Cu1 Mg5 O6 in #12, temperature: 300 by Boltzmann equation in the hybrid HSE06 (remark: without scattering by spins) -> directionally averaged HSE06 κL at 300 K 20.3 W/(m·K), lowest directional lattice thermal conductivity at 300 K from the Boltzmann transport equation with HSE06 9.98 W/(m·K), κL anisotropy (max/min) at 300 K from the HSE06 phonon BTE 2.88
In2 P3 Rb1 Zn1 in #131 by r2SCAN -> shear modulus G 19 GPa, Young's modulus (Y) 50 GPa
Br2 Cl1 I3 Nb1 Tl1(101) surface in #1 by r2SCAN+rVV10 (remark: may be polar) -> surface energy σ 0.20 J m⁻²
OsIrGeP3 in Pm by HSE06 -> volume per atom 15.1 Å³/atom
Ge1 O6 Te1 Zn1 in #102 by r2SCAN -> net magnetic moment μ 0.00 μB/atom
C7 Mo4 Ti3(10-11) surface in #160 by r2SCAN -> surface energy σ 3.05 J m⁻²
Cu1 La1 Se1 Te1(11-1) surface in #14 by r2SCAN+rVV10 -> VBM depth below vacuum 4.81 eV
Ba2 Cr1 O6 Os1(100) surface in #225 by r2SCAN -> surface energy σ 1.41 J m⁻²
La1 O3 Sr2 in #12 by r2SCAN+rVV10 -> volume per atom 16.9 Å³/atom
Ca1 La3 O14 Rh4 in #51 by r2SCAN -> theoretical band gap 0.00 eV
Ag5Mn4Ga5CrTe15 in Cm by HSE06 -> theoretical band gap 1.04 eV
B2 C2 Re1 W2 in #186 by r2SCAN -> ρ 14.43 g/cm^3, decomposition energy ΔEd (compound minus competing phases) 69 meV/atom, E_coh 7.53 eV per atom, density of states at the Fermi level 0.26 per eV per atom
B2 YRh by r2SCAN -> ΔEf -0.88 eV per atom; vs expt.: formation enthalpy -152 kJ/mol
Ba2CdSbO6 in Fm-3m by r2SCAN -> net magnetic moment μ 0.10 μB/atom
O9 Ti3 Y2(010) surface in #62 by r2SCAN -> surface energy σ 1.22 J m⁻²
B6 Mo1 Re2 in #63 by HSE06 -> theoretical band gap 0.00 eV
Cd1 Hg1 Mg2 S4 in #25, temperature: 300 by Boltzmann equation in r2SCAN -> orientation-averaged phonon thermal conductivity at 300 K from r²SCAN Boltzmann transport calculations 3.32 W/(m·K), lattice thermal conductivity along the least conductive direction at 300 K (r2SCAN) 1.62 W/(m·K), r2SCAN anisotropy ratio (max/min) of the lattice thermal conductivity κL at 300 K 2.6, mean fractional phonon linewidth ⟨Γ/ω⟩ at T = 300 K from r²SCAN 2.4 %, relative coherence contribution to the lattice thermal conductivity at 300 K (BTE, r2SCAN) 3.43 %
S5 Sc2 Sn1 in #12, temperature: 300 by Boltzmann equation in PET-MAD, on a structure that the potential relaxed and DFT didn't -> off-diagonal fraction κOD/κL at 300 K (phonon Boltzmann transport, MLFF) 18.65 %, four-phonon scattering rate normalized to the total rate for heat-carrying phonons at 300 K (BTE with MLP force constants) 9.8 %, Λ50 at 300 K (phonon BTE, MLIP) 9.8 nm, κph(300 K) along a from Boltzmann transport with a machine-learned force field 2.24 W/(m·K), b-axis lattice thermal conductivity at 300 K (machine-learned interatomic potential, phonon BTE) 1.11 W/(m·K), κL along c at 300 K (MLIP-BTE) 1.18 W/(m·K)
Al1 Sn1 Sr1 in #187 by r2SCAN -> ρ 4.41 g/cm^3, decomposition energy ΔEd (compound minus competing phases) 21 meV/atom, E_coh 3.39 eV per atom, density of states at the Fermi level 0.36 per eV per atom
Cd1 Mg1 in #123 by PBEsol -> bulk modulus B0 49 GPa
C2 N4 Sr1 Zn1 in #142 by r2SCANh -> net magnetic moment μ 0.00 μB/atom
CsIn2SbAs in I4mm by r2SCAN -> bulk modulus B0 20 GPa
Ba1 Li2 O8 W2 in #14 by r2SCAN -> shear modulus G 11 GPa, Young's modulus (Y) 28 GPa
B2 Cr1 in #194, spin-orbit: if heavy by r2SCAN -> ρ(300 K) for 8 nm × 8 nm wire (r2SCAN, SOC-corrected where applicable) 22.4 μΩ-cm
ilmenite-type TiSnO3 by r2SCAN, without spin-orbit coupling -> CBM effective mass 1.84 m_e
Mo1 N4 Si1 in #160 by r2SCAN -> volume per atom 8.6 Å³/atom
Mn3 O4 Sr1 in #10 by HSE06 -> ΔEf -2.00 eV per atom
Cl2 Mo1 Te2 V1 in #156 by r2SCAN+rVV10 -> shear modulus G 18 GPa, Young's modulus (Y) 45 GPa
Mg3Pt4Be16Cd in P-43m, temperature: 300 by Boltzmann equation in PET-MAD, on a structure that the potential relaxed and DFT didn't -> four-phonon scattering rate normalized to the total rate for heat-carrying phonons at 300 K (BTE with MLP force constants) 5.4 %, Λ50 at 300 K (phonon BTE, MLIP) 64.0 nm, κph(300 K) along a from Boltzmann transport with a machine-learned force field 8.70 W/(m·K), b-axis lattice thermal conductivity at 300 K (machine-learned interatomic potential, phonon BTE) 8.70 W/(m·K), κL along c at 300 K (MLIP-BTE) 8.70 W/(m·K)
Bi2 Ca1 Sn1 in #122, temperature: 300, bands: hse06, doping: 20 by Boltzmann transport at a constant relaxation time (r2SCAN's bands fitted to HSE06's, with spin-orbit coupling) -> constant-relaxation-time thermoelectric power for 10²⁰ holes/cm³ at 300 K 62 μV K⁻¹, p-type conductivity mass at 300 K and a doping level of 10²⁰ cm⁻³ 0.34 m_e, Fermi surface complexity factor at 300 K for a hole concentration of 10²⁰ cm⁻³ 1.5, (S²σ)_max for hole doping (CRTA, τ = 10 fs, T = 300 K) 3.8 μW/(cm K²), peak thermoelectric power factor (PF) for holes along the most favourable axis at 300 K with a constant relaxation time of 10 fs 6.0 μW/(cm K²), p-type power factor anisotropy at 300 K (best-axis peak over worst-axis value at the same doping) 2.2
As1 Si1 V6 in #200 by r2SCAN -> ρ 6.57 g/cm^3, decomposition energy ΔEd (compound minus competing phases) -6 meV/atom, E_coh 4.95 eV per atom, density of states at the Fermi level 1.11 per eV per atom
Ac4 As1 S3 in #12 by r2SCAN -> volume per atom 29.6 Å³/atom